First-principles data

formula & space group & system & method & calculated band gap [eV] & measured \\
\hline
VGa & Cmmm, No. 65 & - & PBEsol+DMFT & 0.00 & VGa (phase not stated): band gap = 0 eV (a metal, no gap) \\
SnTaNbS6 & Cm & - & HSE06 & 0.65 & - \\
InBiO$_4$ & P2/c, No. 13 & +3% (001) biaxial strain, out-of-plane dimension fixed & r2SCAN+SOC & 0.00 & - \\
Y$_3$PtAl$_3$Sn$_2$ & P-62m, No. 189 & - & r²SCAN & 0.00 & - \\
YAgSe$_2$ & C2, No. 5 & lattice parameters set to YAgS$_2$ values & HSE06 & 1.40 & - \\
ZnBiTe & Pmn21 & - & GGA-PBEsol & 0.00 & - \\
SrP$_3$ & C2/m, No. 12 & - & r2SCANh & 1.24 & - \\
Ru$_2$Mo$_3$N$_5$ & P-6m2, No. 187 & - & HSE06 & 0.00 & - \\
LiZrIrSn & F-43m, No. 216 & - & B3PW91 & 2.61 & - \\
Cs$_3$RbTe$_2$ & P-4m2, No. 115 & (001) in-plane biaxial strain of +1.5% & DD-RSH-CAM+SOC & 3.44 & - \\
Co$_8$N & Fm-3m, No. 225 & sheared by +3% between the [001] and [110] axes & LDA & 0.00 & - \\
LaNiO4 & P-1 & -2% uniaxial strain along [001] & GGA-PBEsol & 0.00 & - \\
CaZn$_2$P$_2$ & P-3m1, No. 164 & - & TASK & 1.61 & - \\
AlBN$_2$ & Pc, No. 7 & uniaxially strained by +1.5% along [001] & r2SCAN+rVV10 & 3.24 & - \\
Bi$_2$OS$_2$ & P4/nmm, No. 129 & (001) in-plane biaxial strain of +3% & HSE06+D3 & 1.31 & Bi2OS2 (P4/nmm): optical gap = 0.99 eV (from a Tauc plot that assumes a direct transition, at an unstated temperature, by diffuse reflectance, on a powder) \\
CsRb$_2$MnO$_4$ & I-4, No. 82 & lattice parameters set to CsRb$_2$ReO$_4$ values & HISS & 4.54 & - \\